First-principles data

triclinic Mg₂ZnCoF₈ (P-1) / r2SCAN meta-GGA / volume: 11.1 Å³ per atom
tetragonal PdCuSn₄ (P4/mmm), +0.75% uniaxial strain parallel to [001] / DFT (PBEsol) / volume: 22.0 Å³ per atom
Se (R-3m) / MACE-MPA-0+D3(BJ) (machine-learned potential) / volume: 24.6 Å³ per atom; vs observed: Se (P21/c): volume 30.28 Å³/atom (diffraction)
cubic RuZn₇ (Fm-3m), +2% uniaxial strain parallel to [001] / DFT (PBEsol) / volume: 13.7 Å³ per atom